Calculated properties

r²SCAN predicts that the (100) surface of CuBe2P2N5 (Cmc21) has a surface energy γ of 0.8 J m⁻².

HSE predicts that monoclinic Nb4P2S21 (C2, No. 5) has a computed band gap of 2.2 eV.

r²SCAN gives tetragonal TaCrO4 (P-421m, No. 113) a highest magnetic moment on any atom of 2.40 Bohr magnetons, a μ_0M_s of 0.00 T and an energy of the lowest non-ferromagnetic order relative to the ferromagnetic state of -12 meV per magnetic atom.

r2SCAN+U+rVV10 predicts that TlNi2GeO3(AsO4) (R-3) has a rigidity modulus of 29 GPa and a Young's modulus of 76 GPa.

r²SCAN gives tetragonal Os2ThP2 (P4/nmm, No. 129) a formation enthalpy of -0.9 eV/atom.

r²SCAN predicts that Cu2BeSiTe4 (I-4) has a formation enthalpy of -0.2 eV/atom.

r2SCAN+rVV10 predicts that Mg4SnAs4 (Pnma) has a crystal density of 3.94 g/cm3, an energy above the convex hull of competing phases of 49 meV atom⁻¹ and a cohesive energy Ec of 3.12 eV/atom.

r²SCAN predicts that MnFe3Si4 (Im-3m) has a computed band gap of 0.0 eV.

HSE gives cubic KTiO4H3 (P213, No. 198) a computed direct band gap of 6.42 eV, a crystal density of 2.04 g/cm3 and an energy above the convex hull of competing phases of 50 meV atom⁻¹.

the study of doping limits (r2SCAN, against HSE06's band edges) predicts that tetragonal Ta2BaCsO6F (P4/mmm, No. 123) has an n-type Fermi-level pinning position below the conduction band edge of -0.24 eV.

r²SCAN predicts that the (001) surface of orthorhombic Mn7CrSi2B3 (Pmmn, No. 59) (remark: on the Mn side of (001), next to Cr and Mn) has a r2SCAN E_act for N2_ads dissociation of 0.63 eV and a r2SCAN dissociative adsorption energy of N2 (adjacent fragments) of -1.94 eV.

HSE predicts that monoclinic Ge2SeS (P21/m, No. 11) has a computed direct band gap of 1.60 eV. Experiment gives Ge2SeS (alloy, Pnma) a smallest direct gap of 1.38 eV (polarised absorption and photoreflectance).

r²SCAN predicts that tetragonal Co2BaP2 (I4/mmm, No. 139) (NSP calculation) has an average volume per atom of 18 Å³ per atom.

r²SCAN gives hexagonal W8C7 (P-6m2, No. 187) a formation enthalpy of 0.0 eV/atom.

a search for hops corrected in HSE06 (with a learned potential, which alone relaxed some or all structures) gives rhombohedral VAl3O6 (R3, No. 146) (ion: Cu, by: interstitial, directions: 1) a HSE06 migration barrier of interstitial Cu along the lowest-energy path of 2.43 eV.

r²SCAN predicts that monoclinic Co3SeS5 (P21, No. 4) has a crystal density of 5.27 g/cm3, an energy above the convex hull of competing phases of 17 meV atom⁻¹, a cohesive energy Ec of 3.92 eV/atom and an electronic density of states at the Fermi level N(EF) of 0.28 per eV per atom.

HSE predicts that trigonal Ti3CaBa2O9 (P3m1, No. 156) has a computed direct band gap of 4.15 eV, a crystal density of 5.36 g/cm3 and an energy above the convex hull of competing phases of 31 meV atom⁻¹.

r2SCAN+rVV10 predicts that monoclinic Er2Ho3Se6 (C2/m, No. 12) has an incompressibility of 74 GPa.

r²SCAN gives orthorhombic Mg2GeO4 (Imma, No. 74) a formation enthalpy of -2.5 eV/atom.

r²SCAN predicts that tetragonal AlScTh (P4mm, No. 99) has a formation enthalpy of -0.3 eV/atom.

r2SCAN+D3 predicts that hexagonal K3O (P63/mcm, No. 193) has a computed band gap of 0.0 eV.

HSE gives Ca2HfZrO6 (P21/c) a computed band gap of 5.9 eV.

r²SCAN gives BaCaH4 (P-1) an average volume per atom of 15 Å³ per atom.

GGA-PBEsol gives VCr2C2H (P-3m1) a crystal density of 6.34 g/cm3, an energy above the convex hull of competing phases of 11 meV atom⁻¹ and an electronic density of states at the Fermi level N(EF) of 0.56 per eV per atom.

HSE06+D3 predicts that stannite CdCu2GeTe4 has a computed band gap of 0.8 eV.

r²SCAN predicts that 4H-SiC has an average volume per atom of 10 Å³ per atom. Experimentally, SiC (R3m) has a volume of 10.35 Å³/atom (diffraction).

r²SCAN gives rhombohedral Al2Ag2Ta2C (R-3m, No. 166) a rigidity modulus of 58 GPa and a Young's modulus of 152 GPa.

r²SCAN gives the (110) surface of cubic Rh2FeMg (Fm-3m, No. 225) a surface energy γ of 1.9 J m⁻².

r2SCAN+rVV10 gives monoclinic Co4Ni5Bi2S8 (C2/m, No. 12) a highest magnetic moment on any atom of 1.27 Bohr magnetons, a μ_0M_s of 0.23 T, an absolute spin polarisation at the Fermi level of 20 % and an energy of the lowest non-ferromagnetic order relative to the ferromagnetic state of 12 meV per magnetic atom.

r²SCAN predicts that the (113) surface of tetragonal W2TiB4 (P42/mmc, No. 131) has a work function of 4.5 eV.

r²SCAN predicts that rhombohedral TaCa3NaO6 (R-3c, No. 167) has a total magnetic moment per atom of 0.0 Bohr magnetons per atom.

r2SCAN+rVV10 gives PbSnNb2S4 (P3m1) a computed band gap of 0.0 eV.